Computed values

[SevenNet-0 (machine-learned potential)] LiBiTi2O6 (space group P4/mmm): mean atomic volume = 11.8 Å^3/atom
[MACE-MPA-0 (machine-learned potential)] manganese ditelluride (MnTe2) (space group Pa-3): mean atomic volume = 25.0 Å^3/atom [observed: volume 27.89 Å³/atom (diffraction)]
[PET-OMAD-S (machine-learned potential)] MgHg3ZnTe5 (space group Imm2), +0.75% biaxial strain in the (100) plane: mean atomic volume = 33.2 Å^3/atom
[PET-OMAD-S (machine-learned potential)] VNbC2 (space group P4/mmm): mean atomic volume = 10.0 Å^3/atom
[PBEsol] Si2CGe (space group P3m1): mean atomic volume = 15.1 Å^3/atom
[rev-vdW-DF2] WPBr (space group P-6m2): mean atomic volume = 18.4 Å^3/atom
[PBE+D3(BJ)] zinc-blende CdSe (space group F-43m): mean atomic volume = 28.6 Å^3/atom [observed: CdSe (P63mc): volume 28.05 Å³/atom (diffraction)]
[rVV10] SnGeS2 (space group P4mm): mean atomic volume = 24.6 Å^3/atom
[LDA] InB5N3P3 (space group P3m1): mean atomic volume = 9.9 Å^3/atom
[MACE-MPA-0 (machine-learned potential)] Ba3TaTi2O9 (space group P4/mmm), -3% uniaxial strain along [110]: mean atomic volume = 13.5 Å^3/atom
[PBE] SrFe2HfO6 (space group R3), +3% isotropic strain within the (0001) plane: mean atomic volume = 12.5 Å^3/atom
[LDA] demicheleite-(Cl) (bismuth sulfide chloride) (space group Pnma): mean atomic volume = 23.7 Å^3/atom [observed: volume 25.79 Å³/atom (diffraction)]
[PET-OMat-S (machine-learned potential)] La2FeAlO6 (space group P4/mmm): mean atomic volume = 11.3 Å^3/atom
[MACE-MPA-0+D3(BJ) (machine-learned potential)] stannic oxide (SnO2) (space group P3221): mean atomic volume = 15.8 Å^3/atom [observed: SnO2 (P42/mnm): volume 11.91 Å³/atom (diffraction)]
[optB88-vdW] VMoN2 (space group P-6m2): mean atomic volume = 9.4 Å^3/atom
[r2SCAN] TaNbC2 (space group P-6m2): mean atomic volume = 13.1 Å^3/atom
[rev-vdW-DF2] Sn2S3Se (space group P3m1), under an applied pressure of 4 GPa: mean atomic volume = 21.7 Å^3/atom
[PBE] LiO (space group P42/mmc): mean atomic volume = 10.7 Å^3/atom [observed: LiO (P63/mmc): volume 8.37 Å³/atom (diffraction)]
[r2SCAN] luzonite Ga3AlAs4 (space group P-43m), at 6 GPa: mean atomic volume = 21.2 Å^3/atom
[PBE+U] MgCo7O8 (space group Cm): mean atomic volume = 12.2 Å^3/atom
[PBEsol] MnFeCo4Ni2 (space group P3m1), -1% isotropic strain within the (0001) plane: mean atomic volume = 10.2 Å^3/atom
[r2SCAN] MoAg (space group P21/m): mean atomic volume = 16.5 Å^3/atom
[r2SCAN] face-centered cubic palladium, uniaxial strain ε = +1% along [111]: mean atomic volume = 15.0 Å^3/atom [observed: unstrained Pd (Fm-3m): volume 14.75 Å³/atom (diffraction)]
[PBEsol] Pb3HfZr2O9 (space group P3m1), +1.5% isotropic strain within the (0001) plane: mean atomic volume = 14.6 Å^3/atom